First-principles data

Q: What does GFN1-xTB (tight binding) give for SnSiGe2 (R3m, #160) (+1% (0001) biaxial strain)?
A: The volume per atom is 26 Å^3/atom.

Q: What does GGA-PBEsol give for Fe3NiP4 (Pm, #6) (-1.5% axial strain in the [100] direction)?
A: The volume per atom is 11 Å^3/atom.

Task: estimate the GGA-PBE result for CdHgSSe (R3m, #160) (-1% axial strain in the [0001] direction).
Answer: volume per atom 28 Å^3/atom

Task: estimate the GGA-PBEsol result for PtSn3P2 (P1, #1).
Answer: volume per atom 23 Å^3/atom

Q: What does GGA-PBEsol give for Zr3TiO8 (P-4m2)?
A: The volume per atom is 11 Å^3/atom.

Task: estimate the GGA-PBEsol result for SnWO5 (Pmn21, #31).
Answer: volume per atom 14 Å^3/atom

Q: What does MACE-MPA-0 (machine-learned potential) give for SrAsNO2 (P4/mmm)?
A: The volume per atom is 12 Å^3/atom.

Q: What does GFN1-xTB (tight binding) give for B2NP (Cmm2) (at 3 GPa)?
A: The volume per atom is 12 Å^3/atom.

Task: estimate the GGA-PBE result for Ca2BiTaO6 (I4/m) (at 2.5 GPa).
Answer: volume per atom 14 Å^3/atom

Task: estimate the PET-MAD-S 1.6 (machine-learned potential) result for Mo3Si5C8 (P3m1, #156) (-0.75% (0001) biaxial strain).
Answer: volume per atom 11 Å^3/atom

Q: What does r²SCAN give for Hf2Ti3N5 (I4/mmm, #139)?
A: The volume per atom is 10 Å^3/atom.

Q: What does PET-OMat-S (machine-learned potential) give for MnZn4 (Im-3m, #229) (+2% axial strain in the [001] direction) (remark: not the ground state)?
A: The volume per atom is 19 Å^3/atom.

Task: estimate the GGA-PBE result for ZnSnN2 (P-4m2, #115).
Answer: volume per atom 14 Å^3/atom

Task: estimate the GGA-PBE result for TaNi3Cu3Ga (Pmmm) (-2.4% uniaxial strain along [100]).
Answer: volume per atom 13 Å^3/atom

Q: What does MACE-MPA-0 (machine-learned potential) give for perovskite KTaO3 (+2.4% (111) biaxial strain)?
A: The volume per atom is 13 Å^3/atom.
In the lab, unstrained KTaO3 (Pm-3m) shows a volume of 12.69 Å³/atom (298 K, diffraction).

Task: estimate the PET-OMat-S (machine-learned potential) result for Ge5Se4Te (C2/m, #12) (under an applied pressure of 1.5 GPa).
Answer: volume per atom 23 Å^3/atom